First-principles data

Within DFT-r2SCAN, Sc₃Cu₄ (I4/mmm) (+1.6% biaxial strain parallel to (001), zero out-of-plane strain) is found to have a mean nearest-neighbor separation of 2.699 Å, a minimum first-shell distance around Sc of 2.701 Å and a largest Sc–ligand distance in the first coordination shell of 2.772 Å.

S (sulphur) (C2/m) (8 GPa) was studied in DFT-r2SCAN, where its computed bandgap energy equals 0.00 eV. As measured, S (Fddd) at ambient pressure has a band gap of 2.6 eV (300 K).

ZrRuCo4 (F-43m) (-2% biaxial strain in the (001) plane) was studied in DFT-PBEsol, where its DOS near EF (about ±0.2 eV) equals 1.130 states/eV per atom, its degree of spin polarisation around EF equals -53.08 %, its highest spin magnetic moment among all atomic sites equals 1.415 μ_B and its average in-plane normal stress (+ tensile, − compressive) equals -7.024 GPa.

Within DFT-PBEsol, Co₄RhNiAl₆ (Imm2) (-1% uniaxial strain parallel to [001]) is found to have a net spin moment of 0.06 μB/atom.

Within DFT-PBEsol, Ba₂ZnTeO₆ (R3̄m) is found to have a conduction-band effective mass of 0.35 m_0.

SrMg₅Pb₂O (Cm) was studied in DFT-PBEsol, where its DOS near EF (about ±0.2 eV) equals 0.299 states/eV per atom.

Within DFT-HSE06, UPd₂Si₂ (I4/mmm) is found to have a mean atomic volume of 17.3 Å^3/atom. In experiments on it, the volume is 17.67 Å³/atom (diffraction).

Within rVV10, P (R-3m) (+1.2% uniaxial strain along [0001]) is found to have a strain energy per atom of 0.231 meV per atom and a uniaxial stress (tension positive) of 0.267 GPa.

Within DFT-PBEsol, Ga₄NPAs₂ (C2) is found to have a mean atomic volume of 18.7 Å^3/atom.

K₃BiAs₆Se₁₂ (P3̄) (-1% uniaxial strain parallel to [11̄00]) was studied in PET-OMAD-S+D3(BJ) (machine-learned potential), where its mean atomic volume equals 25.3 Å^3/atom.

Within rMS-RPBEl, Hf₄Cr₃C₂N₅ (R3m) is found to have a net spin moment of 0.53 μB/atom.

Within DFT-HSE06, a freestanding sheet of CdCl₂ (cadmium(II) chloride) is found to have a computed minimum vertical band gap of 5.166 eV.

RaSrSTe (P2/m) (Pm atomic arrangement with 67% mixed pairs) was studied in PET-MAD-S 1.6 (machine-learned potential), where its energy relative to the R3m ordering equals 55.41 meV per atom.

Hf₄FeZn (P4/mmm) was studied in DFT-HSE06, where its computed bandgap energy equals 0.00 eV.

TlVN2 (Fd-3m) was studied in B3LYP, where its νH equals 0.379, its longitudinal wave speed cL in a polycrystal equals 4.861 km s⁻¹, its polycrystalline transverse sound velocity equals 2.147 km s⁻¹ and its Debye temperature from elastic wave velocities equals 276.8 K.

RbRuS₂ (C2/c) was studied in DFT-PBEsol, where its mean atomic volume equals 25.0 Å^3/atom.

Within r²SCAN+D3(BJ), C₁₆H₁₂N₈O₂ (P1̄) (remark: doubtful) is found to have a conduction-band effective mass of 5.46 m_0.

Ba₆MgPbO₂ (Fm3̄m) was studied in DFT-PBEsol, where its mean atomic volume equals 32.3 Å^3/atom.

Within DFT-HSE06, pyrochlore indium germanate is found to have a unit cell dimension a of 9.725 Å, a theoretical density of 7.033 g/cc, a mean nearest-neighbor separation of 1.942 Å, a minimum first-shell distance around Ge of 1.881 Å and a largest Ge–ligand distance in the first coordination shell of 1.881 Å.

Within AM05, bcc tin (Im3̄m) is found to have a DOS near EF (about ±0.2 eV) of 0.589 states/eV per atom and a mean magnitude of the group velocity on the Fermi surface of 14.62 10⁵ m/s.

Within DFT-PBEsol, Sr₂Zn₂As₃ (C2/m) is found to have a heat of formation of -0.79 eV atom⁻¹.

SnIBr₂ (C2/m) ((001) biaxial strain, ε = -3%) was studied in HSE06+D3, where its computed bandgap energy equals 2.91 eV.

Within DFT-PBEsol, CdCu₈ (I4/mmm) is found to have a DOS near EF (about ±0.2 eV) of 0.302 states/eV per atom, a G_VRH of 49.91 GPa, a Young's modulus (Voigt–Reuss–Hill average) of 134.8 GPa, a second-order elastic constant C11 of 232.0 GPa, a second-order elastic constant C12 of 84.54 GPa and a second-order elastic constant C13 of 134.5 GPa.

Within DFT (LDA), Mn2CoMg (F-43m) (remark: not the ground state; doubtful) is found to have a heat of formation of 0.28 eV atom⁻¹.

Ti₅Mo₄Ni (P4/mmm) was studied in DFT-HSE06, where its DOS near EF (about ±0.2 eV) equals 1.005 states/eV per atom.

BaCaAl4O8 (Pm) was studied in DFT-HSE06, where its unit cell dimension a equals 5.633 Å, its b-axis length equals 3.829 Å, its unit-cell edge length c equals 7.452 Å, its theoretical density equals 4.353 g/cc, its mean nearest-neighbor separation equals 1.966 Å and its ∠(a, c) of the conventional cell equals 101.2 °.

Within DFT-HSE06, Ba₃SSe₂ (P3̄m1) is found to have a computed bandgap energy of 2.90 eV.

Sc4PSeS2 (Cmmm) was studied in DFT-PBEsol, where its computed bandgap energy equals 0.00 eV.

Ba₂Ir₃O₈ (C2/m) ((001) biaxial strain, ε = +2.4%) was studied in DFT-r2SCAN (remark: doubtful: the average over energy may be far from the value at the Fermi level itself, and can even change the other way), where its DOS near EF (about ±0.4 eV) equals 0.452 states/eV per atom.

Ca₂LaInSi (I4mm) ((001) biaxial strain, ε = -1%) was studied in DFT-r2SCAN, where its (001) out-of-plane strain equals 0.551 %.

TaCo₂Pd (Pmmn) was studied in DFT-r2SCAN, where its mean atomic volume equals 13.3 Å^3/atom.

Within optPBE-vdW, NiCl₂ (nickel(II) chloride) (P2₁/c) (keeping the PdCl₂ lattice) is found to have a G_VRH of 9.46 GPa, a Young's modulus (Voigt–Reuss–Hill average) of 22.88 GPa and a νH of 0.209.